Calculated properties

ZnGeTeO<sub>6</sub> (P312, no. 149) / r2SCAN / formation energy per atom -1.4 eV per atom
ordered Na<sub>2</sub>Ga<sub>0.5</sub>Al<sub>0.5</sub>TaO<sub>5</sub> (Pmc2<sub>1</sub>, no. 26) / r2SCAN / formation energy per atom -2.7 eV per atom
Ag3AuGa4Te8 (P-4) / r2SCAN+rVV10 / formation energy per atom -0.3 eV per atom
P<sub>2</sub>O<sub>5</sub> (P4<sub>1</sub>22, no. 91) / r2SCAN / formation energy per atom -2.0 eV per atom; vs observed: P4O10 (phase not stated): formation enthalpy = -2984 kJ/mol, or -2.209 eV/atom (298 K)
HgAl<sub>2</sub>SiAs<sub>4</sub> (P-42m, no. 111) / r2SCAN+rVV10 / formation energy per atom -0.3 eV per atom
YB<sub>2</sub>C<sub>3</sub> (Cmmm, no. 65) / r2SCAN / formation energy per atom -0.4 eV per atom
GeSb<sub>3</sub>O<sub>6</sub> (P2<sub>1</sub>, no. 4) / r2SCAN+rVV10 / formation energy per atom -1.4 eV per atom
Bi<sub>2</sub>Ge<sub>2</sub>Te<sub>5</sub> (P-3m1, no. 164) / r2SCAN / formation energy per atom -0.1 eV per atom; vs observed: formation enthalpy = -0.2418 eV/atom (powder, 298 K, EMF of concentration cells)
Li<sub>2</sub>Ag<sub>4</sub>Te<sub>2</sub>Se (P-3m1, no. 164) / r2SCAN+D4 / formation energy per atom -0.5 eV per atom
CuAuAl4 (P4/mmm) / r2SCAN / formation energy per atom -0.3 eV per atom
GaGe<sub>2</sub>As (R3m, no. 160) / r2SCAN+rVV10 / formation energy per atom -0.2 eV per atom
SrLa<sub>2</sub>Bi<sub>2</sub>O<sub>2</sub> (strontium lanthanum bismuth oxide) (I4/mmm, no. 139) / r2SCAN / formation energy per atom -2.4 eV per atom
HfSe<sub>4</sub> (hafnium selenide) (P2<sub>1</sub>/m, no. 11) / rev-vdW-DF2 / formation energy per atom -0.8 eV per atom
Se<sub>5</sub>S (C2/c, no. 15) / r2SCAN+rVV10 / formation energy per atom 0.0 eV per atom
intermetallic RbHg<sub>4</sub> (I4/mmm, no. 139) / r2SCAN / formation energy per atom -0.2 eV per atom
MoReOsB6 (Ama2) / r2SCAN / formation energy per atom -0.4 eV per atom